KInF4 (Cmc2_1)
functional: HSE
computed least direct gap: 6.47 eV

NdNbO4 (C2/c)
functional: HSE
remark: 4f levels left out
computed least direct gap: 5.36 eV

CsBeBr3 (P63/mmc)
functional: HSE
computed least direct gap: 5.24 eV

BAsF6 (R-3)
functional: HSE
computed least direct gap: 6.44 eV

Cs2(NO2)Cl (Pmc21)
functional: HSE06+D3
computed least direct gap: 4.56 eV
density: 3.86 g/cm³
energy above competing phases: 15 meV/atom

Rb2AgBiF6 (Fm-3m)
functional: HSE
computed least direct gap: 4.88 eV

BiSeI (P2_1/m)
functional: HSE
computed least direct gap: 1.94 eV
experimental value: BiSeI (Pnma): smallest direct gap 1.39 eV (film, room-temperature photoluminescence peak)

Li2MoO4 (Fd-3m)
functional: HSE
computed least direct gap: 5.49 eV